1. KLaHf2O6 (P4/mmm, tetragonal): MACE-MPA-0 (machine-learned potential) volume 14.0 Å³ per atom
2. MgZnO2 (Pm), +2% biaxial strain in the (010) plane, other dimensions held: DFT (PBE) calculated band gap 1.66 eV [measured: MgZnO2 (alloy, P63mc): band gap = 4.5 eV (film)]
3. Cs2FBr (P4/mbm): vdW-DF-C09 elastic Debye temperature 153.8 K
4. Ca2ZrTiO6 (Amm2, orthorhombic): rigid-ion Morse (force field) (remark: doubtful: it relaxed to a cell whose proportions differ from the given one's by over 8%) volume 12.7 Å³ per atom
5. WSSe (P-3m1, trigonal): DFT (LDA) bulk modulus 63 GPa
6. VMoB4 (Pmmm): DFT (PBEsol) formation energy -0.56 eV per atom
7. LiNiMnO4 (Imma): DFT (r2SCAN) largest spin moment on one atom 2.910 μB
8. NaIn (Pmmn): MACE-MPA-0 (machine-learned potential) (remark: without LO-TO splitting) highest zone-center phonon frequency 163 cm⁻¹
9. GaCu (P3m1, trigonal): vdW-DF-C09 (remark: doubtful: it includes the strain energy of another functional's geometry) formation energy 0.06 eV per atom
10. LaCu2 (P6/mmm, hexagonal): revPBE+D3(BJ) lowest optical phonon at the zone centre (negative if imaginary) 138.0 cm⁻¹
11. W2CoNi (P4/mmm, tetragonal), using the Fe2CoNi cell parameters: DFT (PBEsol) mean distance to the nearest neighbour 2.426 Å, mean distance from the W site to its 14 nearest neighbours 2.588 Å
12. In3AlSbN3 (Pmm2, orthorhombic): DFT (PBE) density 5.989 g/cm³, mean distance to the nearest neighbour 2.158 Å, lattice constant a 3.698 Å, lattice constant b 7.344 Å, lattice constant c 5.464 Å, mean distance from the N site to its 4 nearest neighbours 2.200 Å